Calculated properties

compound	symmetry	system	observed	theory	remark	computed smallest direct gap [eV]
Ca1 Cu2 O2	I4$_1$/amd	+0.8% uniaxial deformation along [110]	-	PBE	-	1.515
Cs3RbPt2Cl12	P-4m2	+2.25% shear strain between [001] and [100]	-	PBE	-	1.985
rhombohedral graphite (C)	-	ε$_{biax}$ = -0.75% in the (0001) plane	unstrained C (diamond): smallest direct gap = 7.3 eV (E0' transition)	rev-vdW-DF2	doubtful: the gap is so narrow that the bands may be crossed or inverted	0.037
GaAl2PAs2	P3m1	at 4.5 GPa	-	HSE06@PBE	-	2.536
Ge2 S1 Se3 Sn2	Pm	ε$_{biax}$ = -2% in the (001) plane	-	PBEsol0	-	1.764
In1 N4 Sc1 Y2	P2/m	ε$_{biax}$ = -2.4% in the (001) plane	-	PBE	-	0.705
ordered In$_{0.375}$Ga$_{0.625}$N	Pm	ε$_{biax}$ = +1.5% in the (001) plane	-	r²SCAN	-	1.142
ordered Mg$_{0.5}$Zn$_{0.5}$O	P3m1	+1.2% uniaxial deformation along [0001]	Mg0.5Zn0.5O (alloy, P63mc): band gap = 4.5 eV (film)	r²SCAN	-	2.213